Simulation summary

* hexagonal Cs$_2$YAsSe [P$\bar{6}$m2, #187], -1% biaxial strain in the (0001) plane: DFT-LDA cell length a 4.628 Å, cell parameter along the c axis 10.48 Å, density 4.346 g/cm^3, mean NN distance 3.054 Å, shortest As–X distance (X in the first shell) 2.672 Å, maximum first-shell bond length around arsenic 2.672 Å
* cubic barium hydride fluoride [F$\bar{4}$3m, #216]: DFT (PBEsol) cell length a 6.189 Å, density 4.408 g/cm^3, mean NN distance 2.680 Å
* CsHSO4 [P21/c]: DFT (PBEsol) cell length a 8.184 Å, lattice parameter b 5.793 Å, cell parameter along the c axis 11.05 Å, density 3.359 g/cm^3, mean NN distance 1.573 Å, conventional unit-cell parameter β 119.8 degrees; vs experiment: a = 8.214, b = 5.809, c = 10.984 Å (296 K, X-ray diffraction, on the paper's own axes), density = 3.352 g/cm³ (289 K)
* W2MoO9 [Cmmm]: DFT (PBE) cell length a 7.460 Å, lattice parameter b 12.89 Å, cell parameter along the c axis 3.829 Å, density 5.480 g/cm^3, mean NN distance 1.915 Å, shortest Mo–X distance (X in the first shell) 1.912 Å